Crystal & Space group & System & Functional & Remark & Result & measured \\
\hline
orthorhombic O4 S3 Y4 & Amm2 & - & PBEsol & - & formation energy per atom -3.0 eV/atom & - \\
monoclinic Cs3 Pd2 Rb1 Te4 & C2 & - & HSE06 & doubtful: it includes the strain energy of another functional's geometry & mixing energy relative to Cs₂PdTe₂ and Rb₂PdTe₂ in the Immm structure 2.578 meV atom⁻¹ & - \\
hexagonal niobium dioxide (NbO₂) & P6₃/mmc & - & HSE06+D3(BJ) & - & average volume per atom 12 Å³/atom & NbO2 (I41/a): volume = 11.72 Å³/atom (diffraction) \\
chalcopyrite LiInSe2 & I-42d & - & SOGGA & - & calculated minimum vertical band gap 1.582 eV & LiInSe2 (Pna21): band gap = 2.85 eV \\
hexagonal-diamond Ge & P63/mmc & started as lonsdaleite & PBEsol & - & lowest optical phonon frequency at Γ (imaginary shown as negative) 50.41 1/cm; lattice thermal conductivity (κxx + κyy + κzz)/3 at 300 K 40.69 W/mK; in-plane (⊥ c) lattice thermal conductivity at 300 K 41.88 W/mK; κph ∥ c at 300 K 38.30 W/mK; mean κ_lat of the monoisotopic crystal at T = 300 K 45.27 W/mK & Ge (Fd-3m): thermal conductivity = 59 W/(m K) (300 K); Ge (cubic, Fd-3m): thermal conductivity = 0.586 W/(cm K), or 58.6 W/(m K) (300 K); Ge (diamond cubic, Fd-3m): thermal conductivity = 58.6 W/(m K) (298 K) \\
tetragonal calcium tungsten oxide (CaWO₄) & I4₁/a & under 6 GPa & HSE06 & - & a-axis length 5.162 Å; cell length c 11.09 Å; mass density 6.471 g/cm³; average nearest-neighbor distance 1.879 Å; minimum first-shell distance around O 1.776 Å; maximum distance from O to its first-shell neighbors 1.776 Å & CaWO4 (scheelite, I41/a) at ambient pressure: a = 5.25, c = 11.4 Å, density = 6.1 g/cm³ (specific gravity) \\
MoV2S6 & R-3 & +0.8% uniaxial strain along [11-20] & optB88-vdW & - & calculated energy band gap 0.0 eV & - \\
rhombohedral Cs2 N2 S1 & R-3m & - & r²SCAN & - & formation energy per atom -0.7 eV/atom & - \\
rhombohedral Cu3 Nb1 S3 Se1 & R3m & - & HSE06 & - & calculated minimum vertical band gap 3.043 eV & - \\
Tl3TeCl & C2/m & - & rVV10 & - & arithmetic mean of the Voigt and Reuss shear moduli 3.32 GPa; aggregate Young's modulus Y (VRH) 9.46 GPa; Poisson's ratio from the Hill-averaged bulk and shear moduli 0.423 & - \\
monoclinic Pd3 Pt1 Sn4 & Pm & - & rMS-RPBEl & - & formation energy per atom -0.6 eV/atom & - \\
hexagonal Br1 Cd1 H1 O1 & P6₃mc & (0001)-plane biaxial strain: +1.5% & AM05 & - & calculated energy band gap 1.6 eV & - \\
rhombohedral Ga1 Hf2 Si3 & R-3m & - & PBEsol & - & bulk modulus K 134 GPa & - \\
Ag2B & P63/mmc & - & optPBE-vdW & - & N(E) within ~0.2 eV of EF 0.371 states/eV per atom & - \\
Co2Sn3Pb & Fmm2 & at 8 GPa & PBEsol & - & calculated energy band gap 0.0 eV & - \\
monoclinic Ca4 Mg2 S1 Se5 & C2/m & - & r²SCAN & - & calculated energy band gap 2.8 eV & - \\
rhombohedral sodium hexafluoroarsenate (NaAsF₆) & R-3 & - & PBEsol & - & arithmetic mean of the Voigt and Reuss shear moduli 7.50 GPa; aggregate Young's modulus Y (VRH) 16.78 GPa; C11 15.42 GPa; C12 -2.77 GPa; C13 7.05 GPa & - \\
hexagonal C2 S1 Si1 Ti4 & P-6m2 & - & PET-OMat-S (machine-learned potential) & without LO-TO splitting & highest Γ-point phonon frequency 610 1/cm & - \\
SrPdO3 & C2/m & on the lattice of BaPdO3 & r2SCAN+D3(BJ)-ATM & without LO-TO splitting & highest Γ-point phonon frequency 591 1/cm & - \\
monoclinic Ge2 S2 Se4 Te1 & C2 & -2% axial strain in the [010] direction & r2SCAN+rVV10 & without LO-TO splitting & highest Γ-point phonon frequency 324 1/cm & - \\
tetragonal Br1 I1 Sr1 & P4/nmm & - & GW (G0W0@HSE06) & - & calculated energy band gap 6.0 eV & Br1 I1 Sr1 (Pnma): optical gap = 5.7 eV (78 K) \\
tetragonal Ag1 Cd1 Ti4 & P4/mmm & - & MACE-MPA-0 (machine-learned potential) & - & C44 62.69 GPa; Poisson's ratio from the Hill-averaged bulk and shear moduli 0.339; polycrystalline longitudinal sound velocity 4.979 km s⁻¹; polycrystalline transverse sound velocity 2.459 km s⁻¹; Debye temperature (elastic) 314.9 K & - \\
RbNa2TaSe4 & I-42m & - & LDA & doubtful: it includes the strain energy of another functional's geometry & formation energy per atom -1.0 eV/atom & - \\
tetragonal ordered Sc₀.₂Ga₀.₈N & I4/m & - & GFN1-xTB (tight binding) & - & arithmetic mean of the Voigt and Reuss shear moduli 81.06 GPa; aggregate Young's modulus Y (VRH) 193.4 GPa; C11 221.3 GPa; C12 51.03 GPa; C13 46.89 GPa; C33 212.4 GPa & - \\